Within DFT-PBEsol, InNa$_3$ (space group I4/mmm, No. 139) (P = 4 GPa) is found to have a ΔV/V of -16.51 %. Within DFT-PBEsol, Co2PtPdO4 (space group C2/m, #12) (+3% biaxial strain parallel to (100)) (remark: doubtful) is found to have an elastic strain energy of 21.05 meV/atom. Within rev-vdW-DF2, Li4TaBiNb2O12 (space group R3) (+1.5% uniaxial strain along [0001]) (remark: doubtful: it includes the strain energy of another functional's geometry) is found to have an elastic strain energy of -0.108 meV/atom. A sheet of VSeTe was studied in DFT (r2SCAN), where its net magnetic moment μ equals 0.41 μB/atom. ordered RuSi$_{0.25}$Ge$_{0.75}$ (space group R3, No. 146) was studied in r2SCAN+rVV10, where its computed bandgap energy equals 0.19 eV. ordered In$_{0.5}$Ga$_{0.5}$S$_{0.25}$Se$_{0.75}$ (space group P3m1, No. 156) was studied in PET-MAD-S 1.6+D3(BJ) (machine-learned potential) (remark: without LO-TO splitting), where its highest phonon wavenumber at q = 0 (without LO–TO splitting) equals 303 1/cm. Within DFT-PBE, CuInSe2 (space group I-42d) (on the lattice of CuGaSe2) is found to have a mean NN distance of 2.399 Å and a mean distance between the indium site and the 4 closest atoms of 2.569 Å. CCOC (Ca$_2$CuO$_2$Cl$_2$) (space group I4/mmm, No. 139) (-2.4% (001) biaxial strain) was studied in DFT-PBEsol, where its lattice constant a equals 3.738 Å, its lattice parameter c equals 15.53 Å, its ρ equals 3.776 g/cm³, its mean NN distance equals 2.298 Å, its shortest O–X distance (X in the first shell) equals 1.869 Å and its distance from O to its farthest first-shell neighbor equals 1.869 Å. In experiments on unstrained Ca2CuO2Cl2 (I4/mmm), a = 3.868, c = 15.032 Å (single crystal, 293 K, single-crystal X-ray diffraction). hexagonal yttrium(III) oxide (space group P$\bar{3}$m1, No. 164) was studied in DFT-PBE, where its computed smallest direct gap equals 4.700 eV. In experiments on Y2O3 (Ia-3), the band gap is 5.6 eV (approximate). Ge$_{11}$Si (space group P3m1, No. 156) was studied in DFT-PBE, where its Voigt–Reuss–Hill shear modulus equals 45.96 GPa, its Hill-averaged Young's modulus equals 110.3 GPa, its stiffness matrix element C11 equals 128.3 GPa, its stiffness matrix element C12 equals 32.64 GPa, its stiffness matrix element C13 equals 20.24 GPa and its stiffness matrix element C33 equals 147.5 GPa. Within GFN1-xTB (tight binding), ordered W$_{0.5}$Mo$_{0.5}$S$_{1.75}$Se$_{0.25}$ (space group Pm, No. 6) (remark: without LO-TO splitting) is found to have a highest phonon wavenumber at q = 0 (without LO–TO splitting) of 428 1/cm. cubic LaTiO3 (space group Pm-3m) was studied in DFT-PBEsol, where its volume equals 11.9 A^3/atom. Measurements on LaTiO3 (Pm-3m) find a volume of 12.05 Å³/atom (diffraction).